Calculated properties

Task: estimate the GW (G0W0 from r2SCAN) result for LiP3H2 in No. 9 (start: r²SCAN).
Answer: theoretical energy band gap 3.42 eV

Task: estimate the HSE06+D3 result for Ba3Pd(PF6)8 in No. 38.
Answer: theoretical energy band gap 3.50 eV

Task: estimate the r2SCAN meta-GGA result for B4O3N2 in No. 63.
Answer: theoretical energy band gap 5.64 eV

Task: estimate the HSE06 hybrid DFT result for Hg3Ti5Br10 in No. 8.
Answer: theoretical energy band gap 1.06 eV

Q: What does r2SCAN meta-GGA give for Hf18Si11N31 in No. 189?
A: The theoretical energy band gap is 0.00 eV.

Task: estimate the HSE06 hybrid DFT result for MnV2S3 in No. 193.
Answer: theoretical energy band gap 2.87 eV

Q: What does r2SCAN+rVV10 give for MnZn7In16Sn8Sb31I in No. 1?
A: The theoretical energy band gap is 0.29 eV.

Task: estimate the HSE06+D3 result for BiTi6S13Cl in No. 1.
Answer: theoretical energy band gap 1.16 eV

Q: What does r2SCAN meta-GGA give for GaZr4P2Se4 in P2/m?
A: The theoretical energy band gap is 0.00 eV.

Q: What does HSE06 hybrid DFT give for lithium gallate (LiGaO2) in No. 26?
A: The theoretical energy band gap is 4.99 eV.
Measurements on LiGaO2 (Pna21) find a band gap of 5.6 eV (powder, optical band gap).

Q: What does HSEsol give for Cs20As4PoS15F8 in No. 8?
A: The theoretical energy band gap is 2.55 eV.

Q: What does r2SCAN meta-GGA give for scandium disilicate (Sc2Si2O7) in No. 92?
A: The theoretical energy band gap is 5.14 eV.

Task: estimate the HSE06 hybrid DFT result for RbPb2Br5 in No. 140.
Answer: theoretical energy band gap 3.82 eV
Experiment gives it an optical gap of 3.42 eV (polarized optical absorption edge).

Q: What does r2SCAN meta-GGA give for Ba3ZnNb32O56 in P1?
A: The theoretical energy band gap is 0.32 eV.

Task: estimate the HSE06 hybrid DFT result for SD-Li2PO2N.
Answer: theoretical energy band gap 7.58 eV

Task: estimate the HSE06+D3 result for Mg5SeS4 in No. 160.
Answer: theoretical energy band gap 3.49 eV

Q: What does r2SCAN+rVV10 give for Rh2Si3Te3 in No. 7?
A: The theoretical energy band gap is 0.11 eV.

Task: estimate the HSE06 hybrid DFT result for MgNbO3 in No. 165.
Answer: theoretical energy band gap 2.29 eV

Task: estimate the r2SCAN meta-GGA result for Ga4GeBiAs2 in No. 25.
Answer: theoretical energy band gap 0.00 eV

Task: estimate the G0W0 with spin-orbit coupling result for Na2Ba2HgPo2Te in No. 166.
Answer: theoretical energy band gap 1.80 eV

Task: estimate the HSE06 hybrid DFT result for Sc6Ge7Br14Cl18 in No. 1.
Answer: theoretical energy band gap 3.32 eV

Task: estimate the HSE06 hybrid DFT result for In2Mo3O12 in Pbcn.
Answer: theoretical energy band gap 5.50 eV

Task: estimate the r2SCAN meta-GGA result for Sc3Ni13B2 in No. 191.
Answer: theoretical energy band gap 0.00 eV

Q: What does HSE06 hybrid DFT give for copper(I) dicyanamide (CuC2N3) in No. 63?
A: The theoretical energy band gap is 3.40 eV.